DFT results

formula; space group; case; theory; theoretical electronic band gap [eV]; experimental value
lead metastannate; I4/mcm, tetragonal; +1.5% biaxial strain in the (001) plane, other dimensions held; rMS-RPBEl; 1.56; unstrained PbSnO3 (Fd-3m): band gap 2.8 eV (powder, UV-vis diffuse reflectance)